Calculated properties

r2SCAN+D3(BJ) gives the point defect Hg(Al) in LiAl (R-3m) (+2% (111) epitaxial strain, dopant fraction 1/16) an electronic density of states near the Fermi level (within about 0.4 eV) of 0.119 states/eV per atom.
PW91 gives SiC (Pm) an electronic density of states near the Fermi level (within about 0.4 eV) of 0.115 states/eV per atom.
PBE+D3(BJ) predicts that I substituting for Te in Sn2S3Te (P3m1) (1 in 4) has an electronic density of states near the Fermi level (within about 0.4 eV) of 0.265 states/eV per atom.
DFT-PBEsol gives the point defect Hf(La) in LiLaSnP2 (Pmmm) (25% Hf-doped) an electronic density of states near the Fermi level (within about 0.4 eV) of 0.351 states/eV per atom.
DFT-r2SCAN gives a (010)-oriented orthorhombic NiGe surface (5.2 Å thick film) an electronic density of states near the Fermi level (within about 0.4 eV) of 0.509 states/eV per atom.
DFT-PBEsol gives HfZrNb2O8 (I-42m) (remark: doubtful) an electronic density of states near the Fermi level (within about 0.4 eV) of 0.508 states/eV per atom.
DFT-r2SCAN predicts that YRh2 (Fd-3m) has an electronic density of states near the Fermi level (within about 0.4 eV) of 0.660 states/eV per atom.
DFT-PBEsol predicts that tetragonal Mn3Ga has an electronic density of states near the Fermi level (within about 0.4 eV) of 0.854 states/eV per atom, a spin polarization near the Fermi level of -43.65 % and a maximum site-projected spin moment of 2.487 μ_B. In experiments on Mn3Ga (I4/mmm), the ordered moment is 3 μB (powder, for Mn, neutron diffraction).
LAK gives Ta2AgCu3 (P3m1) an electronic density of states near the Fermi level (within about 0.4 eV) of 0.523 states/eV per atom.
DFT-r2SCAN gives Al substituting for Si (next to 5 Si and 5 W) in W3MoSi8 (Pmmm) (1 in 16) an electronic density of states near the Fermi level (within about 0.4 eV) of 0.162 states/eV per atom.
GFN1-xTB (tight binding) gives a neutral H interstitial in Ge5C (P3m1) (24-atom cell) an electronic density of states near the Fermi level (within about 0.4 eV) of 0.203 states/eV per atom.
DFT (LDA) gives Ta substituting for Hf in C15 HfV2 (Fd-3m) (1 in 8) an electronic density of states near the Fermi level (within about 0.4 eV) of 1.923 states/eV per atom.
PBE+D3(BJ) predicts that the point defect Ti(Zr) in ZrBr3 (P6_3/mcm) (1 out of 6) (remark: doubtful: the average over energy may be far from the value at the Fermi level itself, and can even change the other way) has an electronic density of states near the Fermi level (within about 0.4 eV) of 0.309 states/eV per atom and a spin polarization near the Fermi level of 32.23 %.
DFT-PBE predicts that a two-dimensional crystal of TaMo3Se5S3 (remark: doubtful) has an electronic density of states near the Fermi level (within about 0.4 eV) of 0.366 states/eV per atom.
optB88-vdW gives Sb substituting for S (next to 3 W) in TaWS4 (P-6m2) (1 in 16) (remark: doubtful) an electronic density of states near the Fermi level (within about 0.4 eV) of 0.478 states/eV per atom.
DFT-PBEsol gives MoSi3C4 (P3m1) (remark: doubtful: the average over energy may be far from the value at the Fermi level itself, and can even change the other way) an electronic density of states near the Fermi level (within about 0.4 eV) of 0.312 states/eV per atom.